Simulation summary

Compound  Space group  System  Functional  Calculated smallest direct gap [eV]  expt.
plumbous oxide (PbO)  No. 31  (010) biaxial strain, ε_∥ = +1.6%, ε_⊥ = 0  LDA  1.821  unstrained PbO (P4/nmm): smallest direct gap = 2.84 eV (300 K, optical absorption)